YAlO3 (space group Pnma) (+1.2% uniaxial strain along [100]) was studied in DFT-PBEsol (remark: without LO-TO splitting), where its highest Γ-point phonon frequency equals 708 cm-1.

Hf2Sn3S10 (space group P-3m1) was studied in rVV10 (remark: without LO-TO splitting), where its highest Γ-point phonon frequency equals 337 cm-1.

Within DFT (r2SCAN), AlBP2 (space group Pmn21) (remark: without LO-TO splitting) is found to have a highest Γ-point phonon frequency of 682 cm-1.

Measurements on BiVO4 (I41/amd) find a highest zone-centre phonon of 858 cm⁻¹ (Raman). Within PET-OMAD-S (machine-learned potential), tetragonal zircon BiVO4 (space group I41/amd) (remark: without LO-TO splitting) is found to have a highest Γ-point phonon frequency of 850 cm-1.

the Pd-Ni-In compound PdNiIn (space group P4/nmm) (with the lattice vectors of PdNiGe) was studied in SevenNet-l3i5 (machine-learned potential) (remark: without LO-TO splitting), where its highest Γ-point phonon frequency equals 271 cm-1.

Experiment gives ThO2 (Fm-3m) a highest zone-centre phonon of 466 cm⁻¹ (by Raman spectroscopy, on a single crystal). Within DFT (r2SCAN), fluorite ThO2 (under 3 GPa) (remark: without LO-TO splitting) is found to have a highest Γ-point phonon frequency of 461 cm-1.

Within DFT-PBEsol, Ta2NbAsN2 (space group Amm2) (remark: without LO-TO splitting) is found to have a highest Γ-point phonon frequency of 513 cm-1.

RbNaTe (space group P4/nmm) was studied in PBEsol+D3 (remark: without LO-TO splitting), where its highest Γ-point phonon frequency equals 181 cm-1.

Within DFT-PBEsol, the thallium bismuth fluoride TlBiF6 (space group R-3m) (remark: doubtful: two programs disagree under PBEsol; without LO-TO splitting) is found to have a highest Γ-point phonon frequency of 521 cm-1.

Within DFT (r2SCAN), the lanthanum yttrium palladium oxide LaY3Pd4O10 (space group Pm) ((001) in-plane biaxial strain of -2.4%) (remark: without LO-TO splitting) is found to have a highest Γ-point phonon frequency of 639 cm-1.

Within DFT-PBEsol, In2AlBAs4 (space group Amm2) (remark: without LO-TO splitting) is found to have a highest Γ-point phonon frequency of 526 cm-1.

Ga3AlP2Sb2 (space group Cmm2) was studied in DFT (r2SCAN) (remark: without LO-TO splitting), where its highest Γ-point phonon frequency equals 390 cm-1.

the cesium calcium cadmium phosphide Cs2CaCdP2 (space group P-4m2) was studied in DFT (r2SCAN) (remark: without LO-TO splitting), where its highest Γ-point phonon frequency equals 282 cm-1.

Within MACE-MPA-0 (machine-learned potential), SrAg2GeP (space group I4mm) (remark: without LO-TO splitting) is found to have a highest Γ-point phonon frequency of 317 cm-1.

Within DFT (r2SCAN), Mg2ZnSe2Te (space group I-4m2) (remark: without LO-TO splitting) is found to have a highest Γ-point phonon frequency of 322 cm-1.

NbRuIrCo (space group Pmmm) (-1.6% biaxial strain in the (001) plane) was studied in DFT-PBEsol (remark: without LO-TO splitting), where its highest Γ-point phonon frequency equals 225 cm-1.

the tin mercury sulfide SnHgS2 (space group P3m1) was studied in DFT-PBEsol (remark: without LO-TO splitting), where its highest Γ-point phonon frequency equals 345 cm-1.

anti-CdI2-type Ti2O (space group P-3m1) (+2% uniaxial strain along [1-100], other dimensions held) was studied in DFT (r2SCAN) (remark: without LO-TO splitting), where its highest Γ-point phonon frequency equals 484 cm-1.

LaRu2SiAs (space group I4mm) ((001) in-plane biaxial strain of +1%, no out-of-plane cell relaxation) was studied in DFT (r2SCAN) (remark: without LO-TO splitting), where its highest Γ-point phonon frequency equals 360 cm-1.

the Ti-Ag-Al compound TiAg2Al (space group Fm-3m) was studied in hybrid DFT (HSE06) (remark: without LO-TO splitting), where its highest Γ-point phonon frequency equals 231 cm-1.

the Ba-Ca-Cd compound BaCa4Cd (space group P4/mmm) ((001) in-plane biaxial strain of +3%, no out-of-plane cell relaxation) was studied in hybrid DFT (HSE06) (remark: without LO-TO splitting), where its highest Γ-point phonon frequency equals 157 cm-1.

Within DFT-PBEsol, the Mg-Lu-Y compound MgLu3Y2 (space group P4/mmm) (remark: without LO-TO splitting) is found to have a highest Γ-point phonon frequency of 207 cm-1.

Measurements on PbO2 (P42/mnm) at ambient pressure find a highest zone-centre phonon of 653 cm⁻¹ (Raman). Within DFT (LDA), the lead oxide PbO2 (space group Pnnm) (under 1.5 GPa) (remark: doubtful: the cell may not be fully relaxed; without LO-TO splitting) is found to have a highest Γ-point phonon frequency of 651 cm-1.

B2NP (space group P3m1) (under 8 GPa) was studied in DFT-PBEsol (remark: without LO-TO splitting), where its highest Γ-point phonon frequency equals 990 cm-1.

the Ta-W-Al compound Ta2W2Al (space group I4/mmm) was studied in DFT-PBEsol (remark: without LO-TO splitting), where its highest Γ-point phonon frequency equals 318 cm-1.

NiAs-type MgTe ((0001) in-plane biaxial strain of +1.5%, no out-of-plane cell relaxation) was studied in DFT-PBEsol (remark: without LO-TO splitting), where its highest Γ-point phonon frequency equals 299 cm-1.

Within DFT (r2SCAN), the strontium calcium gallium nitride Sr2CaGaN3 (space group P4/mmm) (+5.4% shear, axes [110] and [001]) (remark: without LO-TO splitting) is found to have a highest Γ-point phonon frequency of 827 cm-1.

the titanium vanadium carbide TiV2C (space group Cmcm) was studied in DFT (r2SCAN) (remark: without LO-TO splitting), where its highest Γ-point phonon frequency equals 541 cm-1.

Mg2Zr2Li (space group I4/mmm) was studied in DFT-PBEsol (remark: without LO-TO splitting), where its highest Γ-point phonon frequency equals 394 cm-1.

Al2B6N5P3 (space group P3m1) was studied in DFT-PBEsol (remark: without LO-TO splitting), where its highest Γ-point phonon frequency equals 1076 cm-1.

the magnesium molybdenum phosphide Mg3MoP4 (space group Pmn21) (+1% strain applied along the [100] axis) was studied in PET-OMAD-S (machine-learned potential) (remark: without LO-TO splitting), where its highest Γ-point phonon frequency equals 423 cm-1.

CoBiS (space group Pmn21) was studied in hybrid DFT (HSE06) (remark: without LO-TO splitting), where its highest Γ-point phonon frequency equals 341 cm-1.